First-principles data

tetragonal MgZn2HgS4 (I-4, tetragonal) by evGW0@r2SCAN → calculated bandgap energy 3.0 eV
SnGe6Se3Te4 (R3m) by rev-vdW-DF2 → calculated bandgap energy 0.3 eV
NaBaAgHfS4 (P-42c) by optB88-vdW → calculated bandgap energy 1.6 eV
IrPt6Ag3 (P3m1) by r2SCAN meta-GGA → calculated bandgap energy 0.0 eV
orthorhombic AgCuCoSn (Pmmm, orthorhombic), applied [010]–[100] shear of +4.5% by SG4 → calculated bandgap energy 0.0 eV
Nb3B2 (P4/mbm) by DFT-LDA → calculated bandgap energy 0.0 eV [measured: band gap 0 eV (metallic, no gap)]
orthorhombic BaCu2Se2 (Pnma, orthorhombic) by M06-HF → calculated bandgap energy 7.0 eV [measured: band gap 1.8 eV (powder, 295 K, diffuse reflectance)]
rhombohedral Al7As4Sb3 (R3, rhombohedral), +1.6% uniaxial strain parallel to [0001] by DD-RSH-CAM → calculated bandgap energy 1.9 eV [measured: Al7As4Sb3 (alloy, F-43m): band gap 1.64 eV (film, photocurrent spectrum)]
tetragonal Nb5Pd (P4/mmm, tetragonal) by DFT-LDA → calculated bandgap energy 0.0 eV
triclinic CdGe2O5 (P-1, triclinic) by revPBE0 → calculated bandgap energy 4.3 eV
orthorhombic La2O3 (Pnma, orthorhombic), ε_biax = -1% in the (100) plane by HSE06 hybrid DFT → calculated bandgap energy 3.8 eV [measured: unstrained La2O3 (P-3m1): band gap 6.0 eV]
cubic BaPtSn (P2_13, cubic) by r2SCAN meta-GGA → calculated bandgap energy 0.0 eV
trigonal Hf3S2Te4 (P3m1, trigonal) by r2SCAN+D3(BJ) → calculated bandgap energy 0.0 eV
monoclinic Ag3Sn5 (Cm, monoclinic) by HSE06 hybrid DFT → calculated bandgap energy 0.0 eV
tetragonal Rh8Ge (I4/mmm, tetragonal) by TM → calculated bandgap energy 0.0 eV
monoclinic Fe3PtNi4 (C2/m, monoclinic), ε_biax = -4.5% in the (010) plane by TM → calculated bandgap energy 0.0 eV
trigonal Pt5Se8Te2 (P3m1, trigonal) by HSE12 → calculated bandgap energy 0.0 eV
rhombohedral Ta2V3W (R-3m, rhombohedral), ε_biax = +1% in the (11-20) plane by HISS+SOC → calculated bandgap energy 0.0 eV
tetragonal Mg2GeO4 (I4/mmm, tetragonal) by DD-RSH-CAM → calculated bandgap energy 5.9 eV [measured: Mg2GeO4 (spinel, Fd-3m): optical gap 5.1 eV (film, spectroscopic ellipsometry)]
BeSe (P63/mmc), at 2 GPa by DFT-LDA → calculated bandgap energy 0.5 eV [measured: BeSe (F-43m) at ambient pressure: band gap 4.2 eV]
Na2TaNbO6 (Imm2) by mBEEF → calculated bandgap energy 2.6 eV
orthorhombic YGaS3 (Pnma, orthorhombic) by HSE06 hybrid DFT → calculated bandgap energy 2.3 eV
tetragonal Sr2NiO4 (I4/mmm, tetragonal), spin-polarized, FM by sX-LDA → calculated bandgap energy 0.0 eV
trigonal Pb3SrTa2O9 (P-3m1, trigonal), lattice parameters set to Ba3SrTa2O9 values by HSE06 hybrid DFT → calculated bandgap energy 3.8 eV